Simulation summary

When trigonal OsTeBr (P-3m1) is calculated with r2SCAN, the E_f is 0.13 eV per atom.

We ran r2SCAN+U+rVV10 on InVCl3 (Imma) and found that its computed band-gap energy is 2.71 eV.

We ran r2SCAN on ThNiSn (Pnma) (no spin) and found that its atomic volume is 21.9 Å³ per atom. Measurements on ThNiSn (F-43m) find a volume of 23.35 Å³/atom (diffraction).

We ran r2SCAN on hexagonal Hf9Se (P-6m2) and found that its atomic volume is 22.0 Å³ per atom.